## CaCoRuGe2 (F222, no. 22), F222 ordering
rev-vdW-DF2 results
remark: doubtful: it includes the strain energy of another functional's geometry
energy relative to the I-4m2 order: -7.005 meV/atom

## Pb2HFBr2 (P-4m2)
DFT (r2SCAN) results
volume: 22 Å³/atom

## Cs2OsCl2Br4 (I4/mmm, no. 139)
hybrid DFT (HSE06) results
largest spin moment on one atom: 1.646 μB

## Ta2MoSe4Te2 (P3m1, no. 156), (0001)-plane biaxial strain: +3%
optB88-vdW results
density of states within about 0.2 eV of the Fermi level: 0.738 states/eV per atom

## CSe2 (Pbcn)
r2SCAN+rVV10 results
formation energy: 0.7 eV/atom

## Cr5Co3 (Cmmm, no. 65)
MACE-MPA-0 (machine-learned potential) results
lowest optical phonon at the zone centre (negative if imaginary): 99.29 cm⁻¹

## BaCaRh2O8 (C2)
DFT-PBEsol results
formation energy: -1.4 eV/atom

## SrPd2AsP3 (Imm2)
DFT (r2SCAN) results
longest distance from As to its first shell of neighbours: 2.512 Å

## WMoAs2Br2 (P3m1), +2% biaxial strain in the (0001) plane
r2SCAN+rVV10 results
volume: 21 Å³/atom

## YInHf2O7 (Imma, no. 74)
hybrid DFT (HSE06) results
formation energy: -3.1 eV/atom

## CsHgBr3 (Pm-3m)
DFT-PBEsol results
volume: 34 Å³/atom
lab value: volume 38.42 Å³/atom (diffraction)

## stannous chloride (P-3m1, no. 164)
vdW-DF-cx results
energy relative to the Pnma structure: 105.2 meV/atom

## Ca3Ag2Ga (P4/mmm, no. 123), (100)-plane biaxial strain: +2%
HISS results
density of states within about 0.2 eV of the Fermi level: 0.523 states/eV per atom
energy relative to the unstrained cell: 4.535 meV/atom
mean in-plane stress, positive in tension: 1.367 GPa

## Y5La3Sb8 (R-3m, no. 166)
MACE-MPA-0 (machine-learned potential) results
shear modulus (Hill average): 33.11 GPa
Young's modulus (Hill average): 82.69 GPa
elastic constant C11: 96.72 GPa
elastic constant C12: 29.15 GPa
elastic constant C13: 39.24 GPa
elastic constant C33: 85.28 GPa

## carbon dioxide-III, at 6 GPa
BEEF-vdW results
computed band gap: 6.8 eV

## Mo4CrW5Co2 (C2/m, no. 12), using the Mo4Mn5CrCo2 cell parameters
DFT (r2SCAN) results
elastic Debye temperature: 490.4 K

## titanite-type CaGe2O5 (C2/c), +1.8% shear strain between [100] and [010]
PBEsol0 results
computed smallest direct gap: 5.306 eV

## Ti5MoRh4 (P4/mmm, no. 123)
hybrid DFT (HSE06) results
volume: 15 Å³/atom

## CaYLi2In2 (P-3m1, no. 164)
hybrid DFT (HSE06) results
density of states within about 0.2 eV of the Fermi level: 0.482 states/eV per atom

## Pb4PtS2Se3 (R3m, no. 160)
PET-OMat-S (machine-learned potential) results
formation energy: -0.4 eV/atom

## Ti6In2O (Fm-3m, no. 225)
MACE-MPA-0 (machine-learned potential) results
lowest optical phonon at the zone centre (negative if imaginary): 102.9 cm⁻¹

## PtNi3Cu3Al (R3m)
mBEEF results
density of states within about 0.2 eV of the Fermi level: 0.547 states/eV per atom

## Nb3Ru4In (R-3m, no. 166), (0001)-plane biaxial strain: -1.5%
DFT (LDA) results
density of states within about 0.2 eV of the Fermi level: 1.031 states/eV per atom

## Pb3CdS2Se2 (R3m, no. 160), (11-20)-plane biaxial strain: -0.75%
vdW-DF-cx results
remark: doubtful
electron effective mass: 0.15 m_e